Computed values

1. Cu2GaBSe3S (Pm, No. 6): DFT-r2SCAN density 5.313 g/cm³, mean distance to the nearest neighbour 2.141 Å, lattice constant a 6.371 Å, lattice constant b 7.594 Å, lattice constant c 6.457 Å, β of the conventional cell 107.5 °
2. rhombohedral Ba2BiTaO6: SOGGA calculated widest gap near the Fermi level 2.465 eV, calculated gap between filled and empty levels 2.465 eV; vs experimental value: Ba2BiTaO6 (R-3): band gap 3.2 eV (film, 40 nm, optical absorption)